At the DFT (PBEsol) level, ZrMo5N6 (C2/m) (+0.8% biaxial strain in the (001) plane) shows a V/N of 10.3 Å³/atom.
According to DFT-LDA, a sheet of GeBiInTe4 (-0.5% biaxial strain in its plane) (remark: doubtful) has an E_vac − E_CBM of 4.77 eV.
At the GFN1-xTB (tight binding) level, SnSi4C5 (P3m1) (+1% uniaxial strain along [1-100]) shows a V/N of 11.7 Å³/atom.
According to DFT (PBEsol), GaN has a lowest zone-centre optic mode frequency (negative when imaginary) of 136.6 cm^-1.
According to DFT (PBEsol), GaCs₃Cl₆ (No. 225) has a formation enthalpy of -1.72 eV atom⁻¹.
At the DFT (PBE) level, eta carbide (Fe₂C) (opposite spins on successive (100) layers) shows a density of states within about 0.2 eV of the Fermi energy of 1.155 states/eV per atom and a maximum spin magnetic moment on a single atom of 1.287 μB.
At the vdW-DF-cx level, PtS₂ (No. 164) shows a V/N of 17.3 Å³/atom. When it is measured, the volume is 18.26 Å³/atom (diffraction).
According to DFT (PBEsol), Cu3Au-type Ni₃Mn has a V/N of 10.8 Å³/atom. In the lab, it shows a volume of 11.60 Å³/atom (diffraction).
According to DFT (PBEsol), CaCd5O6 (P-62m) has a D_calc of 6.323 g/cm³, an average nearest-neighbor distance ⟨d_NN⟩ of 2.225 Å, an a of 6.688 Å, a cell length c of 4.734 Å and a mean distance d_avg of the 4 nearest atoms from the Ca site of 2.280 Å.
At the GW (G0W0@PBE) level, stishovite (SiO2) (P42/mnm) (at 8 GPa) shows a computed energy band gap of 8.26 eV. In experiments on SiO2 (P42/mnm) at ambient pressure, the optical gap is 8.75 eV (single crystal, 290 K, optical absorption threshold).
At the DFT (PBEsol) level, CuNiRh (No. 156) (with the lattice vectors of CoNiCu) shows a density of states within about 0.2 eV of the Fermi energy of 1.128 states/eV per atom, a Fermi-surface average of v_F of 3.050 10⁵ m/s, a near-E_F spin polarization of -14.35 % and a maximum spin magnetic moment on a single atom of 0.581 μB.
According to PET-MAD-S 1.6 (machine-learned potential), AuLi₃B₄C₄ (No. 10) (remark: without LO-TO splitting) has a highest optical phonon frequency at Γ of 1111 cm^-1.
At the DFT (PBEsol) level, Ga₂CoMn (No. 139) (-2.25% [001] uniaxial strain) shows a magnetic moment of 0.00 Bohr magnetons per atom. Experiment gives unstrained Ga2CoMn (Fm-3m) a saturation moment per atom of 0.335 μB (5 K, magnetometry).
According to PET-OMat-S (machine-learned potential), Al₂NP (No. 156) has a lowest zone-centre optic mode frequency (negative when imaginary) of 150.7 cm^-1.
According to DFT (PBEsol), SnIn₂Cd₃O₈ (No. 8) (ε_biax = -0.8% in the (010) plane) has an a of 18.24 Å, a lattice constant b of 3.517 Å, a cell length c of 6.232 Å, a D_calc of 6.803 g/cm³, an average nearest-neighbor distance ⟨d_NN⟩ of 2.103 Å and a shortest Cd–neighbor distance in the first coordination shell of 2.141 Å.
At the EAM (force field) level, ReW₃ (No. 71) shows a V/N of 15.1 Å³/atom.
According to PET-OMAD-S (machine-learned potential), AsSb3Se3Te3 (Cm) (remark: doubtful: it includes the strain energy of another functional's geometry) has a formation enthalpy of -0.08 eV atom⁻¹.
According to DFT (PBEsol), Zn₃Sb₂ (No. 224) (P = 4 GPa) has a V/N of 22.8 Å³/atom.
At the DFT (PBE) level, V₂O₅ (No. 25) (with the lattice vectors of Ta₂O₅) (remark: doubtful: a control may not isolate what it is meant to, or may not be quite as described) shows a density of states within about 0.4 eV of the Fermi energy of 0.253 states/eV per atom.
According to PET-OMat-S (machine-learned potential), CrCuO₂ (No. 12) (+1.6% [001] uniaxial strain) has a V/N of 11.5 Å³/atom. As measured, unstrained CrCuO2 (R-3m) has a volume of 10.91 Å³/atom (diffraction).
At the RPBE+D3 level, tetragonal BiOI (No. 129) shows a Voigt–Reuss–Hill shear modulus of 19.04 GPa, a Hill Young's modulus E_H of 47.40 GPa, an elastic stiffness coefficient c11 of 95.76 GPa, an elastic stiffness coefficient c12 of 36.67 GPa and an elastic stiffness coefficient c13 of 13.75 GPa.
According to DFT (PBE), InHfBaSi₂ (No. 65) has a density of states within about 0.2 eV of the Fermi energy of 0.394 states/eV per atom.
At the WC level, Se (C2/m) (remark: doubtful: the k-mesh, or the interpolation on it, may be too coarse) shows a density of states within about 0.2 eV of the Fermi energy of 0.192 states/eV per atom and a Fermi-surface average of v_F of 6.174 10⁵ m/s.
At the DFT (PBEsol) level, HfZr3O8 (Amm2) (-3% biaxial strain in the (001) plane) shows a V/N of 10.5 Å³/atom.